Computed values

We ran DFT-HSE06 on Ba<sub>2</sub>CaMgCd<sub>2</sub>N<sub>2</sub>As<sub>2</sub> in Cm, #8 and found that its formation energy is -0.61 eV per atom.
When Pb<sub>2</sub>H<sub>3</sub>Cl in P-3m1, #164 (lattice fixed to that of Pb<sub>2</sub>H<sub>3</sub>Br) is calculated with DFT-PBEsol, the reflectance at 589 nm is 42.99 %, the refractive index at 589 nm is 3.813, the extinction coefficient at 589 nm is 1.894, the refractive index at 193 nm is 0.952 and the extinction coefficient at 193 nm is 2.115.
When Zr<sub>6</sub>AlSnC<sub>2</sub> in Fm-3m, #225 (lattice fixed to that of Ti<sub>6</sub>AlSnC<sub>2</sub>) is calculated with DFT-PBEsol, the theoretical band gap is 0.00 eV.
We ran DFT-PBEsol on Fe<sub>2</sub>PtNi<sub>9</sub> in Cmmm, #65 and found that its density of states within about 0.4 eV of the Fermi level is 1.097 states/eV per atom, its spin polarisation near the Fermi level is -49.93 % and its largest spin moment on one atom is 2.818 μB.
When CaScSb<sub>2</sub> in I4/mmm, #139 (+2.4% (001) biaxial strain) is calculated with DFT-r2SCAN, the density of states within about 0.2 eV of the Fermi level is 0.668 states/eV per atom and the mean in-plane stress, positive in tension is 1.946 GPa.
We ran rSCAN on Rb2MgCdF6 in Fm-3m and found that its theoretical smallest direct gap is 5.858 eV.
When CaBi<sub>2</sub>O<sub>6</sub> in P-31m, #162 (-0.5% (10-10) biaxial strain) is calculated with MN15, the theoretical smallest direct gap is 4.715 eV.
When CoMo<sub>2</sub>Si<sub>2</sub> in C2/m, #12 is calculated with DFT-r2SCAN, the mean distance from the Mo site to its first shell of neighbours is 2.660 Å.
When ScTi<sub>3</sub>Bi<sub>2</sub>P<sub>2</sub> in P-3m1, #164 (P3m1 ordering, 2% unlike pairs) is calculated with PET-OMAD-S (machine-learned potential), the elastic Debye temperature is 330.0 K.
We ran DFT-PBEsol on Ti<sub>2</sub>TaAl<sub>3</sub> in Cmmm, #65 (uniaxially strained by -3.6% along [100]) and found that its theoretical band gap is 0.00 eV.
When HfMnCoSn in F-43m, #216 (lattice fixed to that of TiMnCoSn) is calculated with BEEF-vdW, the bulk modulus is 239 GPa.
We ran LC-ωPBE on S in R-3, #148 (at p = 1.5 GPa) and found that its theoretical smallest direct gap is 8.530 eV.
When La<sub>2</sub>Sn<sub>2</sub>O<sub>5</sub>Se<sub>2</sub> in I4/mmm, #139 is calculated with B3PW91, the theoretical band gap is 1.06 eV.
We ran HSE03 on Ge2H6O2Te in Cmcm (remark: doubtful) and found that its hole mass (harmonic mean over directions) is 2.630 m_e.
We ran DFT-r2SCAN on Pb6STe5 in C2/m (-1% biaxial strain in the (010) plane) and found that its volume is 33.0 Å³ per atom.
We ran PET-OMat-S (machine-learned potential) on Mg<sub>3</sub>La<sub>3</sub>RuPd<sub>2</sub> in P-62m, #189 and found that its volume is 23.7 Å³ per atom.
When C<sub>6</sub>H<sub>8</sub>Cl<sub>2</sub>N<sub>2</sub>Pd in P2/c, #13 (-1% (010) biaxial strain) is calculated with BEEF-vdW, the theoretical smallest direct gap is 1.318 eV.
We ran SevenNet-0 (machine-learned potential) on CdCr<sub>2</sub>SnO<sub>6</sub> in R3, #146 and found that its lowest optical phonon at the zone centre (negative if imaginary) is 90.96 cm⁻¹.
When PbZnSe<sub>2</sub> in I-42d, #122 is calculated with r2SCAN+rVV10, the theoretical band gap is 1.27 eV.
We ran DFT-PBEsol on PbHgTe2 in C2/m (-2.4% biaxial strain in the (010) plane) and found that its density of states within about 0.4 eV of the Fermi level is 0.329 states/eV per atom, its energy relative to the unstrained cell is 6.913 meV/atom and its mean in-plane stress, positive in tension is -1.505 GPa.
When Nb<sub>2</sub>Cu<sub>3</sub> in I4/mmm, #139 is calculated with PET-OMat-S (machine-learned potential), the elastic constant C11 is 140.9 GPa, the elastic constant C12 is 179.4 GPa, the elastic constant C13 is 142.4 GPa, the elastic constant C33 is 202.8 GPa and the elastic constant C44 is 67.13 GPa.
We ran HSE06+D3(BJ) on C8H7BrO2Ru in P-1 (at 6 GPa) and found that its theoretical smallest direct gap is 3.756 eV.
When ilmenite-type ZnSiO<sub>3</sub> (+2% biaxial strain in (10-10), no Poisson relaxation) is calculated with DFT-PBEsol, the theoretical band gap is 3.42 eV.
When LiLuNiSi in F-43m is calculated with DFT-r2SCAN, the mean electron effective mass is 0.62 electron masses.
When WVSTe3 in P3m1 is calculated with PBEsol+DMFT, the largest lasting moment of a d shell in the paramagnet is 0.775 μB, the largest instantaneous moment of a d shell is 2.012 μB and the mass enhancement of the quasiparticles is 1.675.
When LiNbO<sub>3</sub> in P4mm, #99 is calculated with DFT-HSE06, the volume is 12.4 Å³ per atom. Measurements on LiNbO3 (R3c) find a volume of 10.62 Å³/atom (300 K, diffraction).
When In<sub>2</sub>HfSiO<sub>7</sub> in Cm, #8 (uniaxially strained by -0.8% along [001]) is calculated with DFT (LDA), the theoretical band gap is 2.68 eV.
When C6H14AgN4O12 in P-1 (+2% biaxial strain in the (001) plane, other dimensions held) is calculated with r2SCAN+D3(BJ), the energy relative to the unstrained cell is 1.268 meV/atom and the mean in-plane stress, positive in tension is 1.046 GPa.
When CaLaSn<sub>4</sub> in F-43m, #216 is calculated with DFT (LDA), the formation energy is -0.41 eV per atom.
When rhombohedral Bi in R-3m, #166 (uniaxially strained by -1.5% along [11-20]) is calculated with PET-OMat-S (machine-learned potential), the volume is 36.4 Å³ per atom. In the lab, unstrained Bi (R-3m) shows a volume of 35.39 Å³/atom (diffraction).
We ran N12 on Bi<sub>2</sub>Al<sub>3</sub>P<sub>3</sub>S<sub>3</sub> in Pmm2, #25 and found that its formation energy is -0.27 eV per atom.
When Co<sub>3</sub>AgAu<sub>3</sub> in I4mm, #107 is calculated with DFT-r2SCAN, the theoretical band gap is 0.00 eV.